Task: estimate the GGA-PBE result for InGaAl6As8 (Imm2) (remark: doubtful: it includes the strain energy of another functional's geometry).
Answer: enthalpy of formation -0.42 eV/atom

Task: estimate the GGA-PBEsol result for tetragonal Ga2AlPAs2 (I-4m2).
Answer: enthalpy of formation -0.37 eV/atom

Q: What does SevenNet-0 (machine-learned potential) give for rhombohedral ScIn3O6 (R3)?
A: The enthalpy of formation is -2.07 eV/atom.

In experiments on LiZnN (F-43m), the formation enthalpy is -137 kJ/mol, or -0.475 eV/atom (powder, high-temperature oxide melt drop solution calorimetry).
Q: What does PET-MAD-S 1.6 (machine-learned potential) give for Nowotny–Juza lithium zinc nitride?
A: The enthalpy of formation is -0.43 eV/atom.